Computed values

1. CaLaCuFeO5 (102) (space group P4mm): r2SCAN+U (remark: may be polar) surface energy γ 1.00 J m-2
2. YAlAs2 (space group Amm2): r2SCAN+rVV10 V/N 23.8 Å3/atom
3. NiO (space group P63/mmc), transition: Néel: HSE06 fit to orders, Monte Carlo (remark: from a model that lacks a coupling along its rows) T_N (HSE06, fit to magnetic configurations) 325 K [measured: NiO (Fm-3m): Néel temperature = 523 K (bulk)]
4. MnFeAs (20-21) (space group P-62m): r2SCAN surface energy γ 0.99 J m-2
5. LaSc2Ge3 (space group P21/c): r2SCAN (remark: the magnetic order is undecided) maximum local moment m_max 0.09 Bohr magnetons, magnetization 0.03 T, magnitude of the spin polarisation P at the Fermi energy 2 %
6. Y2RuO5 (space group P21/c): r2SCAN total magnetic moment per atom 0.00 μ_B/atom
7. Al4Si3 (space group Pmma): r2SCAN total magnetic moment per atom 0.00 μ_B/atom
8. CoBi3 (space group P-3m1), double counting: fixed, bands: r2scan, kelvin: 600: r2SCAN+DMFT at 600 K with a fixed double counting, paramagnetic energy gap from paramagnetic DMFT 0.0 eV [measured: CoBi3 (Pnma): band gap = 0 eV (a metal, no gap)]
9. YbBeCl4 (space group Pnna): HSE06 computed bandgap 4.20 eV
10. Ga2GeSb (space group P3m1): r2SCAN+rVV10 ΔEf -0.04 eV atom⁻¹
11. NaSr5Ni5O15 (space group C2): r2SCAN+U ΔEf -1.85 eV atom⁻¹
12. LaGeO2(PO4) (space group P21/c): r2SCAN+rVV10 mass per unit volume 5.06 g/cm3, E_hull (compound itself excluded from the hull) 76 meV/atom, cohesive energy per atom 6.01 eV atom⁻¹
13. Cu3WO6 (space group R-3): r2SCAN+U bulk modulus B0 174 GPa
14. FeGaAlRhO6 (space group P3m1): HSE06 ΔEf -1.88 eV atom⁻¹
15. Hf2VAu (space group I4/mmm): r2SCAN total magnetic moment per atom 0.56 μ_B/atom
16. Sc2GaP (space group Cmcm): r2SCAN bulk modulus B0 88 GPa
17. PtCu2P2 (space group I4/mcm): r2SCAN+rVV10 ΔEf -0.17 eV atom⁻¹
18. Al2NbO5 (space group Pnnm): r2SCAN V/N 12.2 Å3/atom
19. Na9Li4Fe3Zr3Ti5O27 (space group P1): HSE06 computed Eg (direct) 3.85 eV
20. CrSi3 (space group Fddd): r2SCAN ΔEf -0.10 eV atom⁻¹
21. In5B6 (space group C2/m): r2SCAN V/N 17.0 Å3/atom
22. VRu3Si2 (space group P4/nmm): r2SCAN computed bandgap 0.00 eV
23. Ni5B3 (space group P4/mmm): r2SCAN mass per unit volume 7.49 g/cm3, E_hull (compound itself excluded from the hull) 146 meV/atom, cohesive energy per atom 5.37 eV atom⁻¹, electronic density of states at the Fermi level N(EF) 0.37 per eV per atom
24. LiMn2Al (110) (space group F-43m): r2SCAN surface energy γ 1.45 J m-2